Computed values

## TeO₃ in C2/c, monoclinic
DD-r2SCANH with spin-orbit coupling results
calculated band gap: 3.46 eV
experiment: TeO3 (VF3-type rhombohedral (phase I, beta-TeO3), R-3c): band gap 3.25 eV (powder)

## TcGaLaBaO₆ in R3, rhombohedral
HSE06 hybrid DFT results
calculated band gap: 2.88 eV

## VCuRb₂O₄ in C2/m, monoclinic
r2SCAN meta-GGA results
calculated band gap: 2.76 eV

## AlSi₆ in Pmma, orthorhombic
r2SCAN meta-GGA results
calculated band gap: 0.00 eV